DFT results

molybdenum borocarbide (Cmcm) by rev-vdW-DF2 → atomic volume 10.3 Å^3/atom
Cu3CdTi4O12 (Im-3) by RPBE → atomic volume 10.6 Å^3/atom [measured: volume 10.09 Å³/atom (diffraction)]
K2ZnSn2Se6 (P4/ncc) by r²SCAN+D4 → E_form -0.85 eV/atom
CaMn2O4 (Pbcm) by vdW-DF2 → speed of sound for longitudinal waves 6.08 km/s, vT 3.66 km/s, characteristic Debye temperature Θ 520 K
rhenium tetraboride (P63/mmc) by revPBE → C33 985 GPa, C44 170 GPa, C66 217 GPa
wurtzite-stannite Li2CdGeS4 by PBE0 → theoretical E_gap 4.16 eV [measured: band gap 3.15 eV]
Zr2InC MAX phase by optB88-vdW → C33 219 GPa, C44 72.3 GPa, C66 93.1 GPa
211 MAX phase Nb2AlC by PBE+D3 → C33 314 GPa, C44 153 GPa, C66 115 GPa